Computed values

Task: estimate the vdW-DF-C09 result for cubic potassium tantalate (+2.4% [001] uniaxial strain, lateral dimensions fixed).
Answer: computed smallest direct gap 2.639 eV
Experimentally, unstrained KTaO3 (Pm-3m) has a smallest direct gap of 4.35 eV (single crystal, spectroscopic ellipsometry).

Q: What does GW (G0W0@PBEsol) give for CsNaS (P4/nmm, no. 129)?
A: The computed smallest direct gap is 4.253 eV.

Task: estimate the TM result for N4SiSnZn2 (I-4, no. 82) (under biaxial strain of -1% in the (001) plane).
Answer: computed smallest direct gap 1.583 eV

Q: What does HSEsol give for MgZnO2 (Pmmn)?
A: The computed smallest direct gap is 4.660 eV.
In experiments on MgZnO2 (alloy, P63mc), the band gap is 4.5 eV (film).